We ran r2SCAN meta-GGA on rock-salt HoTe [Fm-3m] and found that its volume is 28.5 Å³/atom. In the lab, it shows a volume of 28.23 Å³/atom (diffraction).
We ran r²SCAN+rVV10 on ordered CaBr0.5Cl1.5 [P2_1/m] and found that its volume is 23.3 Å³/atom.